Computed values

Crystal; Symmetry; Case; Functional; Remark; Result; observed
rhombohedral Sc2GeO4; R-3m; at 1.5 GPa; hybrid DFT (HSE06); -; computed band-gap energy 3.12 eV; -
trigonal SnSb4Se7; P-3m1; -; BEEF-vdW; doubtful; harmonic mean of the directional hole effective masses 0.846 mₑ; -
tetragonal AgSbF4; P4/mmm; -; hybrid DFT (HSE06); -; formation energy from the elements -1.87 eV atom⁻¹; -
tetragonal Co4Pt4Ni; I4/mmm; -; EAM (force field); without LO-TO splitting; maximum zone-center phonon frequency (no LO-TO splitting) 250 cm^-1; -
monoclinic C22H17N; C2; at 3 GPa; HSE06+D3; -; computed minimum direct band gap 3.600 eV; -
monoclinic C2H9N4O4P; Cc; at 1 GPa; rVV10; -; volume per atom 8.6 A^3/atom; C2H9N4O4P (Cc) at ambient pressure: volume = 9.31 Å³/atom (293 K, diffraction)
cubic RbVBr6; F-43m; keeping the CsVBr6 lattice; hybrid DFT (HSE06); -; "⟨d_NN⟩ 2.601 Å; ⟨d_NN⟩ (Rb site, 12-fold coordination) 3.854 Å"; -
hexagonal Zr4C2PSe; P-6m2; -; MACE-MPA-0 (machine-learned potential); -; bulk elastic modulus 159 GPa; -
orthorhombic Ta3PbC; Cmcm; -; DFT (r2SCAN); -; "density ρ 14.86 g/cm^3; ⟨d_NN⟩ 2.314 Å; length of lattice vector a 3.268 Å; unit-cell parameter b 12.64 Å; c-axis lattice parameter 8.243 Å; ⟨d_NN⟩ (Pb site, 8-fold coordination) 3.001 Å"; -
rhombohedral Zr3TiS8; R-3m; at 3 GPa; r2SCAN+D3(BJ); -; volume per atom 20.9 A^3/atom; -
cubic YIn3N4; Pm-3m; keeping the ScIn3N4 lattice; DFT (r2SCAN); -; "Poisson's ratio (Hill) 0.263; isotropic aggregate V_P 7.055 km s⁻¹; transverse acoustic velocity v_T in polycrystalline form 4.001 km s⁻¹; Θ_D (elastic) 572.1 K"; -
orthorhombic Zn4SSe3; Amm2; -; DFT (r2SCAN); -; "length of lattice vector a 3.959 Å; unit-cell parameter b 7.914 Å; c-axis lattice parameter 11.19 Å; density ρ 5.027 g/cm^3; ⟨d_NN⟩ 2.394 Å; minimum first-shell distance around S 2.354 Å"; -